r²SCAN run on rhombohedral Zn₃Cd₂S₄Se (R3m) (remark: without LO-TO splitting) finished: ω_max(Γ) = 337 cm^-1
PBEsol run on rhombohedral Cd₃Hg₂S₄Se (R3m), +2% (0001) biaxial strain (remark: without LO-TO splitting) finished: ω_max(Γ) = 280 cm^-1
r²SCAN run on orthorhombic Au₅Ti (Cmmm), at 15 GPa (remark: without LO-TO splitting) finished: ω_max(Γ) = 240 cm^-1
HSE06 run on NbVAu2 (P4/mmm), +1.5% biaxial strain in the (110) plane, other dimensions held (remark: without LO-TO splitting) finished: ω_max(Γ) = 185 cm^-1
r²SCAN run on orthorhombic Al₂Ga₂PN₃ (Pmm2) (remark: without LO-TO splitting) finished: ω_max(Γ) = 686 cm^-1
PBEsol run on orthorhombic vanadium carbide (Cmcm) (remark: without LO-TO splitting) finished: ω_max(Γ) = 612 cm^-1
vdW-DF3-opt2 run on trigonal InSiS₃ (P3̄1m), -0.5% (0001) biaxial strain (remark: without LO-TO splitting) finished: ω_max(Γ) = 566 cm^-1
r²SCAN run on tetragonal Ga₂AgSc₃ (P4/mmm) (remark: without LO-TO splitting) finished: ω_max(Γ) = 228 cm^-1
PET-OMAD-S+D3(BJ) (machine-learned potential) run on rhombohedral carbon diselenide (R3̄c) (remark: without LO-TO splitting) finished: ω_max(Γ) = 1320 cm^-1
PBEsol run on trigonal AgRbSiF₆ (P312) (remark: without LO-TO splitting) finished: ω_max(Γ) = 686 cm^-1
HSEsol run on orthorhombic NiCr₂ (Fmmm), in the unit cell of Nb₂Ni (remark: without LO-TO splitting) finished: ω_max(Γ) = 195 cm^-1
PET-OMAD-S (machine-learned potential) run on tetragonal barium antimonate (P4/mmm), +1% (001) biaxial strain (remark: without LO-TO splitting) finished: ω_max(Γ) = 854 cm^-1
optB88-vdW run on 4H hexagonal silver, +2% (0001) biaxial strain (remark: without LO-TO splitting) finished: ω_max(Γ) = 181 cm^-1
r²SCAN run on MoAu5 (Cmmm) (remark: not the ground state; without LO-TO splitting) finished: ω_max(Γ) = 166 cm^-1
CHGNet 0.3.0 (machine-learned potential) run on HfTaPt10 (C2/m), -3% biaxial strain in the (001) plane, other dimensions held (remark: without LO-TO splitting) finished: ω_max(Γ) = 175 cm^-1
r²SCAN run on orthorhombic HgCdS₂ (Pmc2₁) (remark: without LO-TO splitting) finished: ω_max(Γ) = 291 cm^-1
r²SCAN run on cubic Pt₃Co (Pm3̄m) (remark: without LO-TO splitting) finished: ω_max(Γ) = 199 cm^-1
PET-OMat-S (machine-learned potential) run on Sr2Zn2In2Cd3Ga (C2) (remark: without LO-TO splitting) finished: ω_max(Γ) = 173 cm^-1
MACE-MPA-0 (machine-learned potential) run on rhombohedral Au₃In₂As₅ (R3m), in the unit cell of In₂Au₃Sb₅ (remark: without LO-TO splitting) finished: ω_max(Γ) = 145 cm^-1
r²SCAN run on B2 TiRu (Pm-3m), +4.5% shear strain between [001] and [110] (remark: without LO-TO splitting) finished: ω_max(Γ) = 241 cm^-1
PBEsol run on cubic magnesium silicide (Fm3̄m), -1% (001) biaxial strain (remark: without LO-TO splitting) finished: ω_max(Γ) = 291 cm^-1 [measured: unstrained Mg2Si (Fm-3m): highest zone-centre phonon 267 cm⁻¹ (at 300 K)]
PBEsol run on cubic NbFeF₆ (Fm3̄m), -1% (001) biaxial strain (remark: without LO-TO splitting) finished: ω_max(Γ) = 575 cm^-1
PET-MAD-S 1.6 (machine-learned potential) run on trigonal In₂Al₂PBi₃ (P3m1), in the unit cell of In₂Al₂PSb₃ (remark: without LO-TO splitting) finished: ω_max(Γ) = 435 cm^-1
PET-MAD-S 1.6 (machine-learned potential) run on tetragonal Pt₄Ti₃ (I4/mmm), ε_[100] = -0.8%, uniaxial (remark: without LO-TO splitting) finished: ω_max(Γ) = 249 cm^-1
PBEsol run on cubic ScGd₃O (Pm3̄m), at 1.5 GPa (remark: not the ground state; without LO-TO splitting) finished: ω_max(Γ) = 339 cm^-1
rVV10 run on hexagonal Al₂Ge (P6₃/mmc) (remark: without LO-TO splitting) finished: ω_max(Γ) = 383 cm^-1
MACE-MPA-0 (machine-learned potential) run on orthorhombic SnAuNi₂ (Cmcm) (remark: without LO-TO splitting) finished: ω_max(Γ) = 201 cm^-1
vdW-DF-cx run on trigonal Sn₂SSeTe₂ (P3m1) (remark: without LO-TO splitting) finished: ω_max(Γ) = 247 cm^-1
PBEsol run on orthorhombic Pd₅Mg (Cmmm), at 3 GPa (remark: without LO-TO splitting) finished: ω_max(Γ) = 281 cm^-1
r²SCAN run on CsKS (R-3m), on the lattice of CsKSe (remark: without LO-TO splitting) finished: ω_max(Γ) = 164 cm^-1
PBEsol run on WNi4 (I4/m), -2% uniaxial strain along [100] (remark: without LO-TO splitting) finished: ω_max(Γ) = 275 cm^-1
HSE06 run on chalcopyrite copper gallium telluride (I4̄2d), ε_[001] = +0.75%, uniaxial (remark: without LO-TO splitting) finished: ω_max(Γ) = 209 cm^-1